1. CaScAu4 (space group P4/mmm), (110) surface, 10.1 Å film: DFT (r2SCAN) mean NN distance 2.871 Å, distance between the top and bottom atomic planes of the slab 8.337 Å, minimum atomic pair distance r_min 2.824 Å
2. Ni2Rh2AsP (space group P4mm), copper substituting for rhodium (next to 1 P), 1 in 8: hybrid DFT (HSE06) mean density of states in a window of roughly ±0.4 eV centred on E_F 0.263 states/eV per atom
3. Co2Ir2Ru(10-10) (space group P-3m1), 4.6 Å film: DFT (PBEsol) vacuum work function 4.83 eV
4. Ga2MnTiY2B (space group Cm): DFT (r2SCAN) magnetization M 0.42 μB/atom
5. RbAgO2 (space group Cmcm), (100) surface, 11.6 Å film: DFT (LDA) EA 3.65 eV
6. Heusler SnPd2Y(110), 7.1 Å film: HISS calculated energy band gap 0.00 eV [expt.: bulk SnPd2Y (Fm-3m): band gap = 0 eV (a metal, no gap)]
7. In4Se3S (space group P1): rev-vdW-DF2 average volume per atom 26.0 Å³ per atom
8. Bi2InPd7Te2 (space group I4/mmm), neutral palladium-site vacancy (10-fold site), 24-atom cell: DFT (r2SCAN) mean density of states in a window of roughly ±0.4 eV centred on E_F 0.417 states/eV per atom
9. SnAl3IrY3Ge (space group P3), neutral germanium-on-aluminum antisite defect, 27-atom cell, from the pure elements: DFT (PBEsol) energy of formation 0.66 eV
10. SnPd5Se2 (space group I4/mmm), two-dimensional (2D) nanosheet, 1 layer: DFT (r2SCAN) (remark: doubtful) mean density of states in a window of roughly ±0.2 eV centred on E_F 0.455 states/eV per atom
11. yttrium tantalate (YTaO4) (space group I41md): hybrid DFT (HSE06) calculated lowest direct band-gap energy E_dir 5.146 eV [expt.: YTaO4 (C2/c): band gap = 5.0 eV (transmittance)]
12. Al5V (space group P6322): PBEsol+DMFT maximum long-time d-shell magnetic moment in the paramagnetic phase 0.712 Bohr magnetons, largest instantaneous d-shell magnetic moment 2.049 Bohr magnetons, QP mass enhancement 1.492
13. W3SeS4Te (space group Cm): r²SCAN+D3(BJ) average distance from Se to its 3 nearest neighbors 2.540 Å, average distance from S to its 3 nearest neighbors 2.406 Å
14. Sc5Si3(101) (space group I4/mcm), 11.9 Å film: DFT (r2SCAN) mean NN distance 2.716 Å, distance between the top and bottom atomic planes of the slab 10.76 Å, minimum atomic pair distance r_min 2.618 Å
15. La8As3P3N (space group R-3m), neutral phosphorus-site vacancy, 30-atom cell: DFT (r2SCAN) average outward breathing displacement of the defect's nearest neighbours 0.042 Å, greatest distance moved by any host atom 0.138 Å
16. Ag4Y3Mg (space group P4/mmm), neutral magnesium-site vacancy, 32-atom cell: DFT (PBEsol) mean density of states in a window of roughly ±0.4 eV centred on E_F 0.762 states/eV per atom
17. lanarkite-type dilead molybdate, hydrogen substituting for oxygen (site 3 of 4), 1 in 20: PBEsol+DMFT maximum long-time d-shell magnetic moment in the paramagnetic phase 0.848 Bohr magnetons, largest instantaneous d-shell magnetic moment 1.698 Bohr magnetons
18. Ga2Ru(001) (space group Fddd), 13.0 Å film: HSEsol calculated energy band gap 0.00 eV [expt.: bulk Ga2Ru (Fddd): band gap = 0.36 eV (polycrystal, 95% dense, Arrhenius fit of resistivity above 500 K)]
19. ZnAu2MgBa (space group I-4m2): PET-OMAD-S (machine-learned potential) formation energy from the elements -0.52 eV/atom
20. SrHN (space group I4mm), (110) surface, 10.6 Å film: DFT (LDA) (remark: doubtful: it includes the strain energy of another functional's geometry) specific surface energy 0.35 J/m^2
21. RuCaO4 (space group I41), neutral calcium-site vacancy, 24-atom cell: hybrid DFT (HSE06) calculated max. energy gap near E_F 0.637 eV, calculated HOMO-LUMO energy gap ΔE_HL 0.189 eV, total spin moment per cell 0.000 Bohr magnetons, largest single-site spin moment (m_max) 1.102 Bohr magnetons
22. Zn3STeSe (space group Cc): hybrid DFT (HSE06) formation energy from the elements -0.78 eV/atom
23. Cu3Ni8 (space group C2/m), neutral copper-on-nickel antisite defect (next to 2 Cu and 10 Ni), 33-atom cell: DFT (PBEsol) mean density of states in a window of roughly ±0.4 eV centred on E_F 1.410 states/eV per atom, DOS spin polarization near E_F -45.90 %, total spin moment per cell 10.9 Bohr magnetons, largest single-site spin moment (m_max) 0.617 Bohr magnetons
24. Y2CaO4 (space group Cmcm), vanadium substituting for yttrium, 1 in 8: SOGGA total spin moment per cell 1.999 Bohr magnetons, largest single-site spin moment (m_max) 1.737 Bohr magnetons